First-principles data

Ag2O3 (space group Fdd2, No. 43), uniaxially strained by -0.5% along [001]
functional: PBEsol
lattice parameter a: 10.45 Å
length of lattice vector b: 12.85 Å
c lattice constant: 3.665 Å
calculated density: 7.120 g/cm3
mean nearest-neighbor separation: 1.978 Å
smallest first-neighbour distance of silver: 1.956 Å
lab value: Ag2O3 (Fdd2): a = 10.49, b = 12.869, c = 3.664 Å (diffraction, on the paper's own axes); unstrained Ag2O3 (Fdd2): density = 7.084 g/cm³

Be12Co (space group I4/mmm)
functional: WC
mean density of states in a window of roughly ±0.4 eV centred on EF: 0.163 states/eV per atom